Compound  Space group  Case  Method  Result  expt.
LaRh2InBi  I4mm  -  DFT (PBEsol)  a 4.439 Å; lattice constant c 11.38 Å; mass per unit volume 9.898 g/cm^3; mean NN distance 2.771 Å  -
Ge2SiN4  Cc  -  r2SCAN meta-GGA  a 6.719 Å; b lattice parameter 9.439 Å; lattice constant c 5.781 Å; mass per unit volume 5.099 g/cm^3; mean NN distance 1.778 Å; lattice angle β of the conventional cell 125.4 °  -
L12 VPt3  -  -1% (111) biaxial strain  DFT (PBE)  a 3.900 Å; mass per unit volume 17.81 g/cm^3; mean NN distance 2.742 Å; shortest Pt–X distance (X in the first shell) 2.742 Å; distance from platinum to the furthest atom in its first coordination sphere 2.774 Å; strain along the (111) plane normal 0.729 %  unstrained VPt3 (Pm-3m): a = 3.879 Å (diffraction)
WMo3SeTe7  Pm  -  r2SCAN+D3(BJ)  a 6.240 Å; b lattice parameter 3.468 Å; lattice constant c 13.97 Å; mass per unit volume 7.933 g/cm^3; mean NN distance 2.711 Å; lattice angle β of the conventional cell 91.69 °  -
SnSi2  C2/m  under uniaxial strain of +2% in the [001] direction  DFT (PBEsol)  a 17.65 Å; b lattice parameter 3.974 Å; lattice constant c 8.473 Å; mass per unit volume 4.019 g/cm^3; mean NN distance 2.448 Å; shortest Sn–X distance (X in the first shell) 2.579 Å  -
Al3B5As8  Pm  at 6 GPa  PBE+D3(BJ)  a 6.006 Å; b lattice parameter 3.223 Å; lattice constant c 12.56 Å; mass per unit volume 5.043 g/cm^3; mean NN distance 2.045 Å; shortest As–X distance (X in the first shell) 1.986 Å  -
NbO2  I41/amd  -3% (001) biaxial strain  DFT (PBEsol)  a 3.882 Å; lattice constant c 8.794 Å; mass per unit volume 6.260 g/cm^3; mean NN distance 1.941 Å; shortest Nb–X distance (X in the first shell) 1.941 Å; distance from niobium to the furthest atom in its first coordination sphere 2.162 Å  unstrained NbO2 (tetragonal, I41/a): density 5.9 g/cm³ (theoretical density)
YCuOS  Pmm2  at 20 GPa  DFT (PBEsol)  a 3.649 Å; b lattice parameter 4.157 Å; lattice constant c 3.763 Å; mass per unit volume 5.833 g/cm^3; mean NN distance 2.083 Å; distance from copper to the furthest atom in its first coordination sphere 2.240 Å  -
La2Co3  Cmce  under uniaxial strain of +1% in the [100] direction  DFT (PBE)  a 4.816 Å; b lattice parameter 10.34 Å; lattice constant c 7.711 Å; mass per unit volume 7.864 g/cm^3; mean NN distance 2.631 Å; shortest Co–X distance (X in the first shell) 2.408 Å  La2Co3 (Cmce): a = 4.853, b = 10.35, c = 7.801 Å (on the paper's own axes)
Pb2Hg2S3Se  P3m1  at 3 GPa  DFT (PBEsol)  a 4.148 Å; lattice constant c 15.34 Å; mass per unit volume 7.196 g/cm^3; mean NN distance 2.614 Å; shortest Se–X distance (X in the first shell) 2.594 Å; distance from selenium to the furthest atom in its first coordination sphere 2.594 Å  -
Ba3Ti2SnO9  Amm2  under uniaxial strain of +1.6% in the [001] direction  DFT (PBE)  a 4.059 Å; b lattice parameter 17.32 Å; lattice constant c 5.861 Å; mass per unit volume 6.210 g/cm^3; mean NN distance 2.144 Å; shortest Ti–X distance (X in the first shell) 1.895 Å  -
HfZrW2P4  Pmm2  -  r2SCAN meta-GGA  a 3.272 Å; b lattice parameter 3.402 Å; lattice constant c 11.61 Å; mass per unit volume 9.781 g/cm^3; mean NN distance 2.504 Å; shortest W–X distance (X in the first shell) 2.443 Å  -